Calculated properties

BaAuP (P-6m2), +0.5% uniaxial strain along [0001] by DFT-r2SCAN -> mean ε_trans -0.102 %
AlFe3Ti2 (P4/mmm) by PET-OMat-S (machine-learned potential) -> heat of formation -0.42 eV per atom
iron tetraboride (Pnnm), +3% [010] uniaxial strain by MACE-MPA-0 (machine-learned potential) -> volume per atom 7.1 Å³/atom; vs measured: unstrained FeB4 (Pnnm): volume = 7.28 Å³/atom (diffraction)
HP1-SiS2 (P21/c), -3.6% uniaxial strain along [001] by MACE-MPA-0+D3(BJ) (machine-learned potential) -> total energy per atom referenced to zero strain 6.788 meV atom⁻¹, σ_uniaxial (tensile > 0) -2.443 GPa
GaIn5Sb6 (C222), +1% isotropic strain within the (010) plane by DFT-r2SCAN -> a-axis length 6.552 Å, lattice parameter b 19.25 Å, lattice parameter c 6.555 Å, ρ 5.521 g/cm³, average nearest-neighbor distance 2.781 Å, shortest bond length from Sb to its first coordination sphere 2.698 Å
Rh3MnSc2 (Cmmm) by PET-OMat-S (machine-learned potential) -> bulk modulus 139 GPa
Ir2Nb3Zr3 (Pmm2) by DFT (LDA) (remark: doubtful: it includes the strain energy of another functional's geometry) -> heat of formation -0.42 eV per atom
Al5NiRu4 (C2/m), -3% [010] uniaxial strain by DFT-HSE06 -> near-Fermi-level density of states (DOS, window half-width ≈ 0.2 eV) 0.231 states/eV per atom, total energy per atom referenced to zero strain 12.40 meV atom⁻¹, σ_uniaxial (tensile > 0) -10.23 GPa
CuAu-type copper indium sulfide, +0.8% isotropic strain within the (001) plane by rMS-RPBEl -> volume per atom 21.8 Å³/atom; vs measured: unstrained CuInS2 (I-42d): volume = 21.20 Å³/atom (diffraction)
C5H5BrNO4Re (P-1), at 1 GPa by CAM-B3LYP -> computed direct band gap 7.226 eV
GaAlPd5Ag (I4mm) by PET-OMat-S (machine-learned potential) -> c44 68.43 GPa, Poisson's ratio (Voigt–Reuss–Hill average) 0.354, speed of sound (longitudinal, polycrystalline) 4.440 km s⁻¹, speed of sound (shear waves, polycrystal) 2.108 km s⁻¹, Debye temperature (elastic) 284.7 K
Sn6AuAg2Ni3Pd3 (R3), +1% isotropic strain within the (10-10) plane by HSEsol -> computed E_gap 0.00 eV
C34H44 (P-1) by HSE06+D3 -> volume per atom 8.3 Å³/atom; vs measured: volume = 8.63 Å³/atom (223 K, diffraction)
ZrAgSi (I4/mmm) by DFT-r2SCAN -> ρ 7.080 g/cm³, average nearest-neighbor distance 2.715 Å, a-axis length 3.869 Å, lattice parameter c 14.24 Å, mean distance between the silicon site and the 9 closest atoms 2.756 Å
Ca3Lu3As2PS3 (Cm) by r²SCAN+D3(BJ) -> volume per atom 22.6 Å³/atom
Ga2MgSe3Te (C2) by DFT-PBEsol -> effective mass of electrons 0.17 m_e
Zn5Hg3S7Se (P3m1) by Stillinger-Weber (force field) -> volume per atom 22.1 Å³/atom
Co11Si5 (Pm-3m) by HISS -> magnetic moment 0.70 Bohr magnetons per atom
Al2Co3Fe (P4/mmm) by WC -> near-Fermi-level density of states (DOS, window half-width ≈ 0.2 eV) 0.380 states/eV per atom, largest on-site spin moment 2.775 μB, MAE per atom (> 0 for easy axis) 0.032 meV atom⁻¹, magnetocrystalline anisotropy constant K (K > 0 for an easy axis) 0.449 MJ/m³, orbital moment of the most magnetic element 0.065 μB
SrMnSb (P4/nmm), at 4.5 GPa by DFT (LDA) -> magnetic moment 1.20 Bohr magnetons per atom
ZrTiVS6 (Cm), on the lattice of ZrTiVSe6 by DFT-r2SCAN -> largest on-site spin moment 1.091 μB
Ga5PtZr3 (P-62m) by SCAN+rVV10 -> volume per atom 17.0 Å³/atom
InSc2S (R-3m), -3% [1-100] uniaxial strain by PET-MAD-S 1.6 (machine-learned potential) -> volume per atom 20.6 Å³/atom
UNi4Al (F-43m), +3% biaxial strain in the (001) plane by r²SCAN+rVV10 (remark: doubtful: the average over energy may be far from the value at the Fermi level itself, and can even change the other way) -> near-Fermi-level density of states (DOS, window half-width ≈ 0.2 eV) 1.197 states/eV per atom
PbAlTa4 (I422) by PET-OMAD-S (machine-learned potential) -> bulk modulus 166 GPa
ordered SnS1.75Te0.25 (P3m1) by rVV10 -> lowest ω_opt(Γ) (< 0 if imaginary) -140.7 cm-1
HfMg2AsO6 (R3) by AM05 (remark: doubtful: it includes the strain energy of another functional's geometry) -> heat of formation -2.37 eV per atom
Ir5FeV4 (P4/mmm) by MACE-MPA-0 (machine-learned potential) -> lowest ω_opt(Γ) (< 0 if imaginary) 45.42 cm-1
HfZr2NiSi4 (Pm), -2.25% biaxial strain in the (010) plane by DFT (LDA) -> near-Fermi-level density of states (DOS, window half-width ≈ 0.2 eV) 0.501 states/eV per atom
C22H14N2O2S (C2/c), +0.8% isotropic strain within the (100) plane by r²SCAN+D3(BJ) (remark: doubtful) -> effective mass of electrons 3.90 m_e
TePCl (P3m1) by rev-vdW-DF2 -> bulk modulus 36 GPa
Pt9Zr2Mg (P4/mmm), using the MgTi2Pt9 cell parameters by DFT-HSE06 -> computed E_gap 0.00 eV